Relaxed structures from a DFT study of interstitial Co in SrTiO3 (Pm-3m)

They can include metastable forms and reference structures, such as a clean host or a free molecule. Learned potentials proposed many of the starting structures, and made any amorphous part.

A periodic cell (CoO36Sr12Ti12, charge +5, net moment 4 μB), relaxed in DD-RSH-CAM:
61
Lattice="3.9067 7.8133 3.9067 3.9067 3.9067 -7.8133 -3.9067 7.8133 -3.9067" pbc="T T T"
Ti 1.931 9.639 -9.652
Ti 1.921 13.759 -9.667
O 1.91 9.812 -7.853
O 1.912 13.584 -7.854
Sr -0.004 7.773 -7.769
Sr 3.857 7.765 -7.805
Sr -0.061 11.743 -7.849
Ti -1.99 9.869 -5.993
O 3.882 5.825 -5.913
Ti 1.919 5.886 -5.87
O 1.968 7.811 -5.885
O -0.009 9.745 -5.855
O 3.883 9.729 -5.937
Ti 1.931 9.764 -5.852
O 5.734 11.728 -5.909
Ti 1.922 13.537 -5.875
O 0.027 13.695 -5.855
Ti 5.797 13.688 -5.912
O 3.825 13.79 -5.901
O 1.898 15.595 -5.88
O 3.826 17.494 -5.871
O -0.036 5.884 -5.825
O 1.963 11.707 -5.846
O -1.998 7.798 -5.668
Sr 7.176 11.737 -3.981
Sr -0.01 3.947 -3.925
O 1.985 5.837 -3.903
O -2.007 6.04 -3.91
Co -1.993 7.787 -3.919
Sr 0.563 7.817 -3.889
Sr 3.921 7.837 -3.934
O -1.967 9.536 -3.917
O 2.004 9.773 -3.918
O 5.758 9.751 -3.917
Sr -0.031 11.666 -3.916
Sr 3.816 11.669 -3.934
O 1.941 13.677 -3.894
O 5.754 13.689 -3.93
O 1.927 17.528 -3.884
O -2.006 7.784 -2.168
Ti 1.917 13.546 -2.08
O -0.015 5.853 -1.964
O -0.016 9.745 -1.983
Ti 5.809 9.845 -1.982
O 5.788 11.701 -1.951
O -0.036 13.668 -1.955
O 1.958 3.873 -1.908
Ti 1.941 5.859 -1.924
O 1.966 7.797 -1.922
Ti 1.941 9.739 -1.892
O 3.9 9.692 -1.902
O 1.95 11.725 -1.9
O 1.951 5.838 -0.014
Sr 0.011 7.789 -0.017
Sr 3.813 7.8 0.029
O 1.903 9.771 -0.008
Sr -0.026 11.75 -0.042
O 1.921 3.86 1.896
Ti 1.883 5.845 1.878
O 1.943 11.743 1.885
O 3.86 9.752 1.956

A periodic cell (CoO36Sr12Ti12, charge +5, net moment 4 μB), relaxed in HSE06 with forces of up to 0.11 eV/Å left:
61
Lattice="3.9067 7.8133 3.9067 3.9067 3.9067 -7.8133 -3.9067 7.8133 -3.9067" pbc="T T T"
Ti 1.96 9.684 -9.675
Sr -0.035 11.74 -7.869
Sr 3.862 7.771 -7.837
O 1.937 9.81 -7.845
O 1.945 13.615 -7.843
Sr 3.902 15.673 -7.785
Ti -2.133 9.831 -5.964
Ti 1.788 5.83 -5.879
O 3.893 5.871 -5.917
O 1.981 7.811 -5.879
O 5.799 7.764 -5.9
Ti 2.094 9.784 -5.853
O 3.909 9.764 -5.94
O 5.774 11.71 -5.922
O 0.005 13.639 -5.853
Ti 1.899 13.66 -5.88
O 3.855 13.676 -5.879
Ti 5.729 13.669 -5.905
O 1.899 15.604 -5.886
O 3.86 17.546 -5.867
O 1.962 3.933 -5.849
O 0.005 9.741 -5.842
O 1.88 11.679 -5.843
O -1.891 7.834 -5.715
Sr 7.205 11.692 -3.973
Sr -0.024 3.95 -3.916
O 1.991 5.84 -3.898
O -1.989 6.035 -3.91
Co -1.97 7.829 -3.915
Sr 3.982 7.835 -3.859
O -1.961 9.619 -3.918
O 5.765 9.736 -3.917
O 2.05 9.778 -3.904
Sr 0.01 11.684 -3.928
Sr 3.828 11.698 -3.921
O 1.937 13.701 -3.886
O 5.76 13.678 -3.928
Sr 3.879 15.607 -3.926
O 1.93 17.52 -3.889
Sr 0.593 7.83 -3.835
O -2.067 7.839 -2.118
O 0 5.868 -1.963
O 0.012 9.746 -1.984
Ti 5.887 9.701 -1.962
Ti 1.885 13.592 -2.04
O 2 3.849 -1.924
Ti 1.983 5.839 -1.944
O 2.031 7.806 -1.9
Ti -1.799 9.836 -1.881
Ti 2.059 9.778 -1.892
O 3.898 9.822 -1.89
O 1.924 11.755 -1.907
O -0.036 13.69 -1.944
O 3.874 13.669 -1.918
O 1.965 5.806 -0.009
Sr 0.04 7.8 -0.026
Sr 3.859 7.798 -0.023
O 1.909 9.791 0
Ti 1.943 5.842 1.871
O 1.921 11.744 1.904
O 3.859 9.761 1.952

A periodic cell (CoO36Sr12Ti12, charge +2, net moment 3 μB), relaxed in HSE06:
61
Lattice="3.9067 7.8133 3.9067 3.9067 3.9067 -7.8133 -3.9067 7.8133 -3.9067" pbc="T T T"
Ti 1.958 9.691 -9.704
Ti 1.954 13.72 -9.717
Sr -0.019 11.728 -7.864
Sr -0.007 7.793 -7.778
Sr 3.879 7.755 -7.81
O 1.908 9.789 -7.836
O 1.951 13.657 -7.835
Sr 3.889 15.662 -7.809
O 3.899 9.733 -5.957
O 3.896 5.837 -5.882
Ti 1.94 5.853 -5.866
O 1.972 7.81 -5.89
Ti -1.977 9.832 -5.936
Ti 1.952 9.803 -5.884
O 1.991 11.72 -5.861
O 5.772 11.72 -5.908
O 0.003 13.61 -5.877
Ti 1.943 13.666 -5.866
O 3.868 13.724 -5.858
Ti 5.813 13.68 -5.901
O 1.88 15.615 -5.874
O 5.845 15.638 -5.869
O 3.856 17.561 -5.892
O -1.974 7.818 -5.84
O 0.013 9.775 -5.844
Sr 0.001 3.952 -3.923
O 1.975 5.848 -3.905
O -1.964 5.874 -3.898
Co -1.97 7.808 -3.914
Sr 0.55 7.838 -3.892
Sr 3.954 7.818 -3.909
O -1.977 9.742 -3.931
O 5.741 9.741 -3.918
O 2.038 9.781 -3.912
Sr -0.009 11.674 -3.924
Sr 3.83 11.703 -3.917
Sr 7.231 11.683 -3.933
O 1.922 13.679 -3.9
O 5.804 13.675 -3.923
O 1.964 17.548 -3.899
O 1.932 3.884 -1.96
O -1.969 7.797 -1.989
O 0.001 9.739 -2
O -1.959 11.697 -1.972
Ti 1.927 13.616 -2.016
Ti 1.981 5.843 -1.925
O 0.005 5.854 -1.936
O 2.008 7.801 -1.919
Ti 5.838 9.716 -1.942
Ti 1.981 9.782 -1.906
O 3.879 9.79 -1.872
O 1.925 11.732 -1.949
O 5.806 11.714 -1.938
O -0.037 13.689 -1.922
O 3.882 13.686 -1.947
O 1.989 5.821 -0.013
Sr -0.002 7.811 -0.031
Sr 3.883 7.805 0.019
O 1.883 9.794 -0.002
Ti 1.9 5.833 1.894
O 3.865 9.761 1.922

A periodic cell (CoO36Sr12Ti12, charge +2, net moment 1 μB), relaxed in HSE06:
61
Lattice="3.9067 7.8133 3.9067 3.9067 3.9067 -7.8133 -3.9067 7.8133 -3.9067" pbc="T T T"
Ti 1.963 9.701 -9.731
Ti 1.955 13.718 -9.738
O 1.913 9.817 -7.852
Sr -0.024 11.727 -7.86
Sr 0 7.794 -7.782
Sr 3.873 7.759 -7.81
O 1.946 13.635 -7.844
Sr 3.886 15.66 -7.815
O 3.9 9.733 -5.959
O 3.89 5.836 -5.885
Ti 1.942 5.853 -5.866
O 1.973 7.814 -5.893
Ti -1.978 9.822 -5.909
Ti 1.949 9.804 -5.887
O 5.767 11.722 -5.902
O 0.001 13.604 -5.868
Ti 1.944 13.667 -5.866
O 3.869 13.73 -5.867
Ti 5.816 13.678 -5.899
O 1.877 15.613 -5.888
O 3.852 17.561 -5.886
O -0.021 5.873 -5.85
O 0.015 9.775 -5.849
O 1.992 11.723 -5.847
O -1.972 7.811 -5.747
Sr 0.009 3.948 -3.923
O 1.981 5.848 -3.904
O -1.97 5.912 -3.906
Co -1.971 7.808 -3.915
Sr 0.54 7.837 -3.895
Sr 3.954 7.816 -3.915
O -1.973 9.703 -3.922
O 5.743 9.741 -3.915
O 2.035 9.782 -3.915
Sr -0.004 11.677 -3.917
Sr 3.832 11.705 -3.912
Sr 7.242 11.685 -3.931
O 1.926 13.701 -3.891
O 5.797 13.674 -3.924
O 1.958 17.519 -3.883
O -1.974 7.805 -2.082
O 0.002 9.741 -1.992
Ti 1.93 13.618 -1.996
O 1.931 3.877 -1.949
Ti 1.98 5.845 -1.927
O 0.002 5.858 -1.943
O 2.012 7.8 -1.925
Ti 5.843 9.715 -1.939
Ti 1.982 9.779 -1.91
O 3.877 9.79 -1.869
O 1.926 11.735 -1.938
O 5.803 11.711 -1.936
O -0.039 13.687 -1.93
O 1.981 5.828 -0.013
Sr 0.001 7.814 -0.028
Sr 3.881 7.802 0.017
O 1.889 9.787 -0.002
O 1.944 3.88 1.923
Ti 1.902 5.837 1.898
O 3.865 9.757 1.928
O 1.938 11.739 1.934

A periodic cell (CoO36Sr12Ti12, charge +1, net moment 2 μB), relaxed in HSE06:
61
Lattice="3.9067 7.8133 3.9067 3.9067 3.9067 -7.8133 -3.9067 7.8133 -3.9067" pbc="T T T"
Ti 1.95 9.741 -9.752
Ti 1.954 13.692 -9.744
Sr 0.002 7.809 -7.773
Sr 3.874 7.786 -7.804
O 1.906 9.786 -7.836
Sr -0.011 11.732 -7.822
O 1.922 13.671 -7.839
Sr 3.873 15.653 -7.794
O 3.884 9.779 -5.951
O 3.883 5.798 -5.917
O 1.992 7.809 -5.891
Ti 5.824 9.736 -5.867
Ti 1.976 9.807 -5.887
O 1.933 11.718 -5.873
O 3.867 13.68 -5.889
Ti 5.826 13.705 -5.868
O 1.932 15.626 -5.869
O 3.863 17.619 -5.896
O -0.03 5.919 -5.814
Ti 1.956 5.865 -5.837
O 5.806 7.808 -5.833
O -0.007 9.732 -5.835
Ti -1.949 9.802 -5.834
O -0.002 13.661 -5.85
Ti 1.95 13.679 -5.832
O 5.805 15.631 -5.817
Sr 0.017 3.94 -3.886
O 1.999 5.872 -3.914
Co -1.97 7.805 -3.938
Sr 0.534 7.845 -3.878
Sr 3.97 7.821 -3.877
O 2.03 9.776 -3.92
O 5.745 9.76 -3.921
O -1.968 9.882 -3.918
Sr 0.015 11.701 -3.889
Sr 3.824 11.72 -3.899
Sr 7.251 11.697 -3.901
O 1.943 13.665 -3.909
O 5.766 13.659 -3.914
O 1.954 17.565 -3.902
O 1.96 3.9 -2.008
O -0.006 5.839 -1.963
O -1.931 7.811 -1.972
O -0.002 9.776 -1.985
O 1.96 11.722 -1.997
O 1.887 15.628 -1.983
Ti 1.982 5.84 -1.897
O 1.976 7.808 -1.902
Ti 5.835 9.739 -1.878
Ti 1.981 9.808 -1.897
O 3.886 9.751 -1.884
O 5.762 11.722 -1.935
O -0.042 13.66 -1.931
Ti 1.95 13.662 -1.932
O 1.96 5.802 -0.012
Sr 0.003 7.827 -0.012
Sr 3.883 7.809 0.046
O 1.91 9.823 0.001
O 1.924 13.547 0.001
O 1.901 7.815 1.902
O 3.864 9.788 1.961

A periodic cell (CoO36Sr12Ti12, charge +5, net moment 4 μB), relaxed in DD-RSH-CAM with forces of up to 0.22 eV/Å left:
61
Lattice="3.9067 7.8133 3.9067 3.9067 3.9067 -7.8133 -3.9067 7.8133 -3.9067" pbc="T T T"
Ti 1.827 9.638 -9.651
Ti 1.91 13.768 -9.666
O 1.909 9.834 -7.854
Sr -0.07 11.729 -7.881
O 1.943 13.621 -7.853
Sr 0.014 7.771 -7.764
Sr 3.819 7.76 -7.772
Sr 3.912 11.721 -7.805
Sr 3.856 15.646 -7.826
Ti -1.924 9.872 -5.999
Ti 1.906 5.834 -5.856
O 3.898 5.817 -5.887
O 1.973 7.823 -5.899
O -0.03 9.728 -5.867
Ti 1.963 9.807 -5.851
O 3.867 9.785 -5.93
O 5.795 11.713 -5.9
O 1.866 11.761 -5.852
O -0.007 13.631 -5.854
Ti 2.071 13.665 -5.872
O 3.874 13.701 -5.89
O 1.812 15.571 -5.892
O 3.855 17.54 -5.872
O -0.044 5.885 -5.83
O -2.016 7.806 -5.669
Sr 3.916 7.856 -3.952
O 1.956 5.829 -3.913
O -2.013 6.05 -3.912
Co -1.986 7.802 -3.919
Sr 0.581 7.853 -3.927
O -1.958 9.552 -3.921
O 5.756 9.708 -3.907
O 1.995 9.803 -3.926
Sr 0.003 11.649 -3.893
Sr 3.837 11.659 -3.923
Sr 7.172 11.666 -3.91
O 1.956 13.708 -3.887
O 5.785 13.675 -3.927
O 1.926 17.498 -3.887
O -1.985 7.793 -2.168
Ti 1.921 13.553 -2.077
O -0.025 5.854 -1.976
O 0.002 9.731 -1.982
Ti 5.748 9.689 -1.987
O -0.049 13.653 -1.971
O 1.994 3.89 -1.918
Ti 1.785 5.841 -1.937
O 2.033 7.765 -1.946
Ti 1.931 9.752 -1.878
O 3.868 9.783 -1.904
O 1.927 11.735 -1.894
O 5.786 11.695 -1.94
Sr 3.904 11.725 -0.052
O 1.912 5.84 -0.017
Sr 3.849 7.813 0.015
O 1.916 9.751 -0.008
O 1.912 3.865 1.875
Ti 1.909 5.859 1.85
Ti 1.988 9.759 1.926
O 1.916 11.737 1.889
O 3.867 9.785 1.955

A periodic cell (CoO36Sr12Ti12, charge +2, net moment 1 μB), relaxed in DD-RSH-CAM with forces of up to 0.10 eV/Å left:
61
Lattice="3.9067 7.8133 3.9067 3.9067 3.9067 -7.8133 -3.9067 7.8133 -3.9067" pbc="T T T"
Ti 1.95 9.7 -9.725
Ti 1.95 13.718 -9.731
Sr -0.024 11.733 -7.86
Sr -0.003 7.788 -7.782
Sr 3.873 7.754 -7.813
O 1.895 9.814 -7.846
O 1.964 13.635 -7.841
Sr 3.881 15.658 -7.81
O 3.899 9.731 -5.975
O 3.89 5.849 -5.859
Ti 1.939 5.853 -5.866
O 1.96 7.814 -5.892
Ti -1.972 9.823 -5.915
Ti 1.955 9.806 -5.893
O 5.774 11.72 -5.901
O 0.002 13.607 -5.888
Ti 1.942 13.666 -5.866
O 1.877 15.614 -5.889
O 3.854 17.555 -5.904
O -1.967 7.809 -5.766
O 0.015 9.782 -5.832
O 1.996 11.722 -5.845
O 3.87 13.728 -5.847
Sr 0.006 3.953 -3.92
O -1.949 5.908 -3.907
O 1.955 5.852 -3.906
Co -1.97 7.808 -3.915
Sr 0.546 7.849 -3.893
Sr 3.956 7.814 -3.911
O -1.992 9.708 -3.922
O 2.047 9.772 -3.911
O 5.733 9.751 -3.918
Sr -0.002 11.678 -3.922
Sr 3.828 11.707 -3.915
Sr 7.235 11.672 -3.933
O 1.909 13.7 -3.894
O 5.825 13.671 -3.922
O 1.978 17.522 -3.889
O -1.974 7.807 -2.063
O 1.931 3.876 -1.954
O 0.006 9.745 -2.007
Ti 1.929 13.617 -2.002
O 3.889 13.674 -1.969
Ti 1.973 5.843 -1.923
O 0.006 5.857 -1.92
O 2.007 7.801 -1.926
Ti 5.832 9.713 -1.934
Ti 1.976 9.784 -1.909
O 3.88 9.791 -1.854
O 1.93 11.736 -1.944
O 5.819 11.711 -1.936
O -0.04 13.683 -1.915
O 2.001 5.826 -0.014
Sr -0.003 7.813 -0.031
Sr 3.882 7.802 0.019
O 1.872 9.789 -0.002
O 1.943 3.88 1.929
Ti 1.903 5.832 1.896
Ti 1.911 9.772 1.91
O 3.864 9.759 1.905
O 1.941 11.74 1.939

A periodic cell (CoO36Sr12Ti12, charge +2, net moment 3 μB), relaxed in DD-RSH-CAM with forces of up to 0.10 eV/Å left:
61
Lattice="3.9067 7.8133 3.9067 3.9067 3.9067 -7.8133 -3.9067 7.8133 -3.9067" pbc="T T T"
Ti 1.957 9.692 -9.703
Ti 1.953 13.718 -9.716
Sr -0.014 11.734 -7.868
Sr 3.878 7.749 -7.809
Sr -0.011 7.787 -7.773
O 1.907 9.783 -7.835
O 1.951 13.662 -7.834
Sr 3.888 15.668 -7.807
O 3.901 9.734 -5.957
O 3.894 5.843 -5.875
Ti 1.94 5.853 -5.866
O 1.965 7.81 -5.887
Ti -1.977 9.831 -5.937
Ti 1.954 9.804 -5.889
O 1.99 11.719 -5.865
O 5.776 11.718 -5.904
O 0.001 13.614 -5.878
Ti 1.942 13.666 -5.867
O 3.87 13.721 -5.857
Ti 5.813 13.681 -5.902
O 1.881 15.617 -5.869
O 5.843 15.637 -5.864
O 3.855 17.56 -5.891
O -1.973 7.817 -5.842
O 0.014 9.777 -5.845
Sr 0.002 3.958 -3.924
O -1.962 5.872 -3.899
O 1.967 5.853 -3.907
Co -1.97 7.808 -3.914
Sr 0.556 7.842 -3.891
Sr 3.961 7.821 -3.905
O -1.979 9.744 -3.93
O 5.744 9.749 -3.917
O 2.035 9.774 -3.912
Sr -0.008 11.668 -3.926
Sr 3.824 11.7 -3.921
Sr 7.225 11.679 -3.935
O 1.922 13.673 -3.901
O 5.813 13.669 -3.921
O 1.965 17.554 -3.9
O 1.934 3.885 -1.964
O -1.97 7.799 -1.987
O 0.001 9.743 -1.997
O -1.963 11.695 -1.968
O 1.928 11.734 -1.954
Ti 1.928 13.618 -2.017
O 3.884 13.68 -1.953
Ti 1.98 5.841 -1.925
O 0.005 5.853 -1.933
O 2.003 7.804 -1.924
Ti 5.835 9.715 -1.937
Ti 1.979 9.788 -1.905
O 3.878 9.789 -1.872
O 5.814 11.715 -1.941
O -0.037 13.685 -1.925
O 1.988 5.819 -0.013
Sr -0.006 7.813 -0.036
Sr 3.886 7.803 0.023
O 1.884 9.796 -0.001
Ti 1.902 5.828 1.893
O 3.865 9.763 1.919

A periodic cell (CoO36Sr12Ti12, charge +1), relaxed in DD-RSH-CAM with forces of up to 0.12 eV/Å left:
61
Lattice="3.9067 7.8133 3.9067 3.9067 3.9067 -7.8133 -3.9067 7.8133 -3.9067" pbc="T T T"
Ti 1.941 9.75 -9.724
Ti 1.948 13.687 -9.72
Sr 0.003 7.808 -7.769
Sr 3.885 7.78 -7.8
O 1.913 9.786 -7.834
Sr -0.015 11.731 -7.815
O 1.931 13.661 -7.837
Sr 3.88 15.66 -7.787
O 3.882 5.791 -5.884
O -0.019 5.919 -5.853
O 2.002 7.812 -5.883
O 5.785 7.794 -5.874
O -0.001 9.726 -5.856
Ti 5.832 9.738 -5.87
Ti -1.946 9.8 -5.852
Ti 1.975 9.808 -5.871
O 3.887 9.8 -5.937
O 1.917 11.721 -5.866
O 3.868 13.657 -5.875
Ti 5.834 13.701 -5.873
O 1.953 15.624 -5.873
O 5.782 15.645 -5.86
O 3.864 17.627 -5.879
Ti 1.953 5.863 -5.84
Ti 1.944 13.68 -5.825
Sr 0.004 3.947 -3.885
O 1.973 5.854 -3.914
Co -1.971 7.81 -3.925
Sr 0.475 7.84 -3.896
Sr 3.954 7.819 -3.874
O 5.762 9.748 -3.931
O -1.973 9.755 -3.92
O 2.015 9.784 -3.915
Sr 0 11.697 -3.892
Sr 3.842 11.722 -3.896
Sr 7.301 11.699 -3.894
O 1.935 13.677 -3.906
O 5.798 13.681 -3.925
O 1.948 17.557 -3.902
O 1.988 3.888 -1.968
O 3.903 5.869 -1.959
O -1.913 7.812 -1.981
O 0.005 9.811 -1.979
O 1.988 11.734 -1.957
O 1.869 15.626 -1.959
O -0.001 5.808 -1.947
Ti 1.964 5.849 -1.898
O 1.945 7.808 -1.914
O 3.889 9.73 -1.898
Ti 5.83 9.737 -1.887
Ti 1.969 9.806 -1.896
O 5.759 11.717 -1.943
O -0.039 13.619 -1.947
Ti 1.955 13.669 -1.947
O 1.963 5.821 -0.013
Sr 0.001 7.827 -0.008
Sr 3.875 7.811 0.042
O 1.905 9.803 -0.003
O 1.932 13.678 -0.001
O 1.928 7.813 1.903
O 3.863 9.821 1.935

A periodic cell (CoO36Sr12Ti12, charge +1, net moment 2 μB), relaxed in DD-RSH-CAM with forces of up to 0.17 eV/Å left:
61
Lattice="3.9067 7.8133 3.9067 3.9067 3.9067 -7.8133 -3.9067 7.8133 -3.9067" pbc="T T T"
Ti 1.947 9.74 -9.748
Ti 1.953 13.695 -9.741
Sr 0.002 7.807 -7.769
Sr 3.883 7.783 -7.8
O -1.952 9.761 -7.81
O 1.909 9.776 -7.841
Sr -0.005 11.736 -7.817
O 1.925 13.676 -7.844
Sr 3.874 15.657 -7.79
O 3.88 5.797 -5.905
O 1.996 7.808 -5.885
Ti 5.824 9.733 -5.869
Ti 1.976 9.808 -5.89
O 3.882 9.787 -5.944
O 1.93 11.716 -5.877
O 3.866 13.669 -5.883
Ti 5.826 13.706 -5.87
O 1.94 15.626 -5.859
O 3.862 17.624 -5.89
O -0.034 5.921 -5.826
Ti 1.952 5.864 -5.837
O 5.796 7.806 -5.838
O -0.011 9.728 -5.84
Ti -1.951 9.805 -5.839
Ti 1.949 13.678 -5.833
O 5.797 15.632 -5.824
Sr 0.011 3.945 -3.887
O 1.99 5.87 -3.916
Co -1.971 7.806 -3.934
Sr 0.537 7.847 -3.879
Sr 3.977 7.825 -3.869
O 2.026 9.775 -3.926
O 5.752 9.761 -3.924
O -1.968 9.874 -3.924
Sr 0.012 11.699 -3.887
Sr 3.829 11.718 -3.897
Sr 7.246 11.698 -3.895
O 1.944 13.66 -3.913
O 5.779 13.665 -3.917
O 1.97 3.898 -2.005
O -0.004 5.828 -1.957
O -1.924 7.811 -1.954
O -0.002 9.785 -1.982
O 1.972 11.72 -1.994
O 1.883 15.624 -1.996
Ti 1.98 5.84 -1.895
O 3.905 5.859 -1.948
O 1.968 7.806 -1.909
O 3.883 9.742 -1.889
Ti 5.828 9.737 -1.876
Ti 1.975 9.81 -1.896
O 5.763 11.721 -1.935
O -0.045 13.651 -1.935
Ti 1.946 13.657 -1.937
O 1.963 5.808 -0.012
Sr 0.004 7.828 -0.008
Sr 3.883 7.811 0.048
O 1.909 9.817 -0.002
O 1.925 13.556 -0.005
O 1.913 7.813 1.908
O 3.86 9.8 1.953

A periodic cell (CoO36Sr12Ti12, charge +2, atomic moments summing to 1 μB), relaxed in r2SCAN with forces of up to 0.14 eV/Å left:
61
Lattice="3.9067 7.8133 3.9067 3.9067 3.9067 -7.8133 -3.9067 7.8133 -3.9067" pbc="T T T"
Ti 1.94 9.724 -9.703
Ti 1.946 13.691 -9.71
Sr -0.003 7.799 -7.784
Sr 3.878 7.771 -7.802
O -1.937 9.739 -7.793
O 1.911 9.779 -7.821
Sr -0.025 11.723 -7.827
O 1.947 13.655 -7.823
Sr 3.883 15.644 -7.802
O 3.897 5.762 -5.886
O 2.043 7.81 -5.857
O 5.788 7.777 -5.908
Ti 5.825 9.734 -5.891
Ti -1.964 9.796 -5.91
Ti 1.965 9.799 -5.863
O 3.895 9.795 -5.938
O 1.921 11.72 -5.852
O 5.82 11.713 -5.894
Ti 1.938 13.67 -5.856
O 3.873 13.655 -5.857
Ti 5.819 13.684 -5.883
O 1.965 15.611 -5.855
O 5.789 15.646 -5.9
O 3.876 17.633 -5.889
O -0.016 5.943 -5.829
Ti 1.941 5.855 -5.847
O 0.006 9.7 -5.822
O 0.005 13.67 -5.85
Sr 0.005 3.941 -3.903
O 1.995 5.823 -3.888
O -1.964 5.968 -3.894
Co -1.966 7.802 -3.902
Sr 0.526 7.826 -3.896
Sr 3.951 7.812 -3.888
O -1.972 9.637 -3.907
O 5.757 9.72 -3.912
O 2.036 9.795 -3.89
Sr -0.003 11.681 -3.903
Sr 3.837 11.708 -3.909
Sr 7.257 11.695 -3.902
O 1.932 13.673 -3.886
O 5.794 13.695 -3.914
O -0.033 1.997 -1.955
O -1.889 7.804 -1.997
O 0.009 9.803 -1.98
Ti 1.939 13.641 -1.996
O 1.997 3.872 -1.9
O 0.007 5.803 -1.933
Ti 1.964 5.836 -1.911
O 1.966 7.8 -1.908
O 3.896 9.717 -1.866
Ti 5.825 9.726 -1.933
Ti 1.969 9.786 -1.905
O 2.001 11.739 -1.895
O 5.747 11.705 -1.947
O -0.031 13.616 -1.915
O 1.86 15.619 -1.9
O 1.981 5.836 0.002
Sr 0.011 7.812 -0.009
Sr 3.868 7.807 0.023
O 1.903 9.775 0.01
